{"compound": "(11-20) hexagonal LiScS2 surface", "space_group": "#187", "system": "4.3 Å thick film", "method": "DFT-PBEsol", "ionization energy [eV]": 5.56}
{"compound": "cubic perovskite calcium stannate", "experimental value": "CaSnO3 (Pnma): shear modulus = 89.3 GPa (powder, ultrasonic interferometry)", "method": "rigid-ion Morse (force field)", "Voigt–Reuss–Hill shear modulus [GPa]": 94.04, "VRH Young's modulus [GPa]": 235.7, "elastic stiffness c11 [GPa]": 315.3, "elastic stiffness c12 [GPa]": 81.23, "elastic stiffness c44 [GPa]": 81.21, "Poisson's ratio (Voigt–Reuss–Hill average)": 0.253}
{"compound": "As3SbSe3Te3", "system": "2D sheet", "method": "DFT-r2SCAN", "calculated band-gap energy [eV]": 0.74}
{"compound": "cubic Na6O2BrCl", "space_group": "#225", "system": "I-for-Cl substitution (ICl), substituted fraction x = 1/4", "method": "DFT-r2SCAN", "a-axis length [Å]": 9.040, "mean distance between the dopant and its 12 nearest neighbours [Å]": 3.253, "volume change per atom [%]": 1.619}
{"compound": "cubic Si4C3Ge", "space_group": "#215", "system": "neutral native Si interstitial (Si(i)), supercell size: 64 atoms", "method": "DFT-r2SCAN", "near-Fermi-level density of states (DOS, window half-width ≈ 0.4 eV) [states/eV per atom]": 0.050}
{"compound": "rhombohedral Li4Mg3Cd", "space_group": "#166", "system": "neutral vacancy on the Li sublattice (VLi) (next to 1 Cd, 6 Li and 7 Mg), supercell size: 32 atoms", "method": "DFT (LDA)", "average outward displacement of the defect's nearest neighbors [Å]": -0.027, "displacement d_max of the most displaced host atom [Å]": 0.198}
{"compound": "(11-20) rhombohedral InAlO3 surface", "space_group": "#161", "system": "5.2 Å thick film", "method": "SevenNet-l3i5 (machine-learned potential)", "surface energy σ [J/m²]": 1.09}
{"compound": "rhombohedral ScSbSe2Te", "space_group": "#160", "system": "2D sheet, N = 3 layers", "method": "PBE+D3(BJ)", "energy of cleavage [J/m²]": 0.80}
{"compound": "cubic Li2RhGa", "space_group": "#216", "system": "neutral vacancy on the Li sublattice (VLi) (next to 4 Ga and 4 Li), 32-atom cell, μi = μi(pure element)", "method": "PET-OMAD-S (machine-learned potential)", "ΔEf [eV]": 1.06}
{"compound": "AgInCuSn", "space_group": "Pmn21", "system": "(100) surface, 4.1 Å film", "method": "PBEsol+D3(BJ)", "work function φ [eV]": 4.29}
{"compound": "MoTe4Br", "space_group": "P-1", "system": "Cl substituting for Te (site 3 of 4), 1 in 16", "method": "PBE+D3(BJ)", "calculated largest energy gap near the Fermi level [eV]": 0.223, "calculated electronic gap between occupied and empty levels [eV]": 0.177}
{"compound": "(001) delta′-dititanium nitride surface", "system": "8.9 Å thick film", "method": "BLYP", "remark": "doubtful: it includes the strain energy of another functional's geometry", "surface energy σ [J/m²]": 1.46}
{"compound": "AgCuAl2", "system": "film, in (110) orientation,, thickness ≈ 8 Å", "method": "DFT (LDA)", "near-Fermi-level density of states (DOS, window half-width ≈ 0.2 eV) [states/eV per atom]": 0.372}
{"compound": "Ga2Al2N2AsP", "space_group": "P2", "system": "Sb substituting for P, 1 in 4", "method": "DFT-r2SCAN", "substitution energy [eV]": 2.27}
{"compound": "(100) θ-alumina surface", "space_group": "#12", "system": "22.9 Å thick film", "experimental value": "Al2O3 (phase not stated): mean surface energy = 0.9 J/m²", "method": "DFT-PBEsol", "surface energy σ [J/m²]": 0.76}
{"compound": "rhombohedral ScSbSeTe2", "space_group": "#160", "method": "r2SCAN+D3(BJ)", "remark": "doubtful", "effective mass of electrons [m₀]": 0.35}
{"compound": "(11-20) rhombohedral bismuth antimonide surface", "space_group": "#160", "system": "6.6 Å thick film", "method": "DFT (LDA)", "mean nearest-neighbour distance [Å]": 2.846, "z_max − z_min of the slab's atomic positions [Å]": 4.197, "shortest nearest-neighbor distance [Å]": 2.751}
{"compound": "(001) wolframite-type scandium tantalate surface", "system": "5.2 Å thick film", "method": "SevenNet-l3i5+D3(BJ) (machine-learned potential)", "surface energy σ [J/m²]": 1.44}
{"compound": "MgCd3S4", "space_group": "Pm-3m", "method": "DFT-PBE", "highest phonon frequency at q = 0 for the cell used in the calculation [1/cm]": 246.4, "excess enthalpy over a mechanical mixture of Fm-3m CdS and Fm-3m MgS [meV/atom]": 20.39}
{"compound": "trigonal Hf2TiCN2", "space_group": "#156", "system": "neutral Hf on the Ti site (HfTi) (next to 6 N), 36-atom cell, μi = μi(pure element)", "method": "DFT-r2SCAN", "remark": "doubtful: it includes the strain energy of another functional's geometry", "ΔEf [eV]": -0.32}
{"compound": "shandite Ni3Pb2S2", "method": "DFT-HSE06", "calculated band-gap energy [eV]": 0.00}
{"compound": "trigonal InGa3Al2N6", "space_group": "#156", "system": "neutral In on the Ga site (InGa) (site 2 of 3), 36-atom cell, μi = μi(pure element)", "method": "DFT-PBE", "ΔEf [eV]": 1.43}
{"compound": "(100) monoclinic Li4Mg surface", "space_group": "#12", "system": "13.7 Å thick film", "method": "DFT-PBE", "near-Fermi-level density of states (DOS, window half-width ≈ 0.2 eV) [states/eV per atom]": 0.540}
{"compound": "rhombohedral PbSnSTe", "space_group": "#160", "system": "Bi-for-Te substitution (BiTe), substituted fraction x = 1/7", "method": "DFT-PBEsol", "remark": "doubtful", "substitution energy [eV]": 1.21}